Crystal; Symmetry; Case; Theory; Remark; Result; lab value
chalcopyrite CuInSe2; I-42d; (110) surface, 8.3 Å film; HSE06+D3(BJ); doubtful: differences from other cells or methods may come from unequal k-meshes, smearings or other settings; electron affinity (EA) 4.2 eV; CuInSe2 (chalcopyrite, I-42d): electron affinity = 4.6 eV (300 K)
ScBSe3; No. 119; -; PET-MAD-S 1.6 (machine-learned potential); -; "elastic stiffness coefficient c44 27.06 GPa; Hill-averaged Poisson ratio 0.268; polycrystalline longitudinal elastic wave velocity vl 5.380 km s⁻¹; isotropic aggregate VS 3.028 km s⁻¹; ΘD (elastic) 365.6 K"; -
C; Fd-3m; O substituting for C, 1 in 54; DFT-LDA; -; "theoretical maximum gap around the Fermi energy 1.241 eV; theoretical HOMO-LUMO gap 0.863 eV"; undoped C (diamond, Fd-3m): band gap = 5.4 eV (300 K)
zinc-blende gallium nitride (110); -; film 8.0 angstroms in thickness; PBE0@PBE; -; theoretical min. direct gap 3.500 eV; bulk GaN (zincblende, F-43m): band gap = 3.3 eV (direct)
ordered Mg0.25Zn0.75O; No. 166; fluorine incorporated on the oxygen sublattice (next to 6 Zn), 1-in-16 replacement; DFT (PBE); -; "theoretical maximum gap around the Fermi energy 1.099 eV; theoretical HOMO-LUMO gap 0.000 eV"; Mg0.25Zn0.75O (alloy, wurtzite, P63mc): band gap = 3.8 eV (film, 300 K, optical absorption)
ordered Cd0.25Hg0.75Se0.25Te0.75; No. 8; -; DFT (PBE); -; Cd4SeTe3–Hg4SeTe3 mixing energy (Cm endmembers as reference) -3.633 meV/atom; -
Ge2Sc2SeTe4; No. 8; lead incorporated on the scandium sublattice (next to 2 Se and 4 Te), 1-in-8 replacement; MACE-MPA-0 (machine-learned potential); -; substitutional energy 2.2 eV; -
HgCd2Te3; No. 119; bismuth incorporated on the tellurium sublattice (next to 4 Cd), 1-in-15 replacement; r2SCANh; doubtful; net spin magnetization integrated over the cell 1.004 Bohr magnetons; -
ordered In1.5Ga0.5O3; No. 146; -; PET-OMat-S (machine-learned potential); -; In2O3–Ga2O3 mixing energy (R-3c endmembers as reference) 19.75 meV/atom; -
W2C (ditungsten carbide); No. 162; sulfur incorporated on the carbon sublattice (site 1 of 2), 1-in-9 replacement; r2SCAN meta-GGA; -; density of states within about 0.4 eV of the Fermi energy 0.499 states/eV per atom; -
BiTe (bismuth monotelluride); No. 164; neutral bismuth vacancy (site 1 of 3), 36-atom supercell, Bi-rich conditions; MACE-MPA-0+D3(BJ) (machine-learned potential); -; ΔEf 1.2 eV; -
ordered WS1.5Se0.5; No. 8; two-dimensional crystal, 3L; optB88-vdW; -; cleaving energy 0.5 J m⁻²; -